Calculated properties

Q: What does PBE0 give for cubic GeTe (remark: doubtful: the step to a band edge, which was taken from another method's bands, may not hold here)?
A: The computed min. direct gap is 0.780 eV.

Q: What does LDA give for CaO6SrTi2 (I-42m) (+1.6% (001) biaxial strain)?
A: The computed min. direct gap is 2.065 eV.

Q: What does HSE06@PBE give for Al3GaMgO8Zn (R3m) (+1.6% (0001) biaxial strain)?
A: The computed min. direct gap is 5.578 eV.

Q: What does WC give for BaPbZr2O6 (P4/mmm)?
A: The computed min. direct gap is 3.368 eV.

Q: What does HSE06@PBE give for AlLaO3 (Imma) (+3.6% (001) biaxial strain)?
A: The computed min. direct gap is 5.528 eV.
As measured, unstrained AlLaO3 (perovskite, R-3c) has a band gap of 5.6 eV.

Task: estimate the HSE06@PBE result for MgO2Zn (P-4m2).
Answer: computed min. direct gap 3.867 eV
When MgO2Zn (alloy, P63mc) is measured, the band gap is 4.5 eV (film).

Q: What does HSE06 give for a 2D slab of S8Sn3Zr (biaxially strained in plane by +1.2%)?
A: The computed min. direct gap is 2.028 eV.

Task: estimate the r2SCAN+D4 result for Cd5SSe6Zn2 (R3m) (+4.5% (10-10) biaxial strain).
Answer: computed min. direct gap 0.771 eV

Q: What does GGA-PBEsol give for BeCdP4Si2 (I-4) (under 4 GPa pressure)?
A: The computed min. direct gap is 1.262 eV.

Task: estimate the GW (G0W0@PBE) result for Ga3AlO6 (Cm).
Answer: computed min. direct gap 4.455 eV
In experiments on Al0.5Ga1.5O3 (alloy, monoclinic beta, C2/m), the band gap is 5.15 eV (film, XPS energy loss onset).

Task: estimate the HSE06@PBE result for C5GeSi4 (P3m1) (+1% (0001) biaxial strain).
Answer: computed min. direct gap 3.780 eV

Q: What does GGA-PBE give for rutile HfO2 (P42/mnm)?
A: The computed min. direct gap is 3.929 eV.
As measured, HfO2 (monoclinic, P21/c) has a smallest direct gap of 5.61 eV (powder, 300 K, diffuse reflectance).